Computed values

Formula; Space group; Method; Atomic volume [Å^3/atom]; measured
Au3Mg4Na3O12Sb2; C2/m; r²SCAN; 12; -
MoPd; P-3m1; r²SCAN; 15; -
BiO4Ti2; C2/m; r²SCAN; 18; -
MgGeO3; C2/m; r²SCAN; 11; MgGeO3 (C2/c): volume = 10.88 Å³/atom (293 K, diffraction)
ordered Sn0.5Ge0.5O2; P2/c; r²SCAN; 10; -
2H-TaSe2; P63/mmc; r²SCAN+rVV10; 22; volume = 21.58 Å³/atom (diffraction)
GeS36Sc5Ta18; P312; r²SCAN+rVV10; 19; -
Ge5N21Ti24; P3m1; r²SCAN; 11; -
HgO3Sr2; R-3m; r²SCAN+rVV10; 19; -
YNi3Ga9; R32; r²SCAN+U; 16; -
Ag2GeHgS2Se2; P1; r²SCAN; 25; -
B10GaHg2Sc2Ta3; P3m1; r²SCAN; 11; -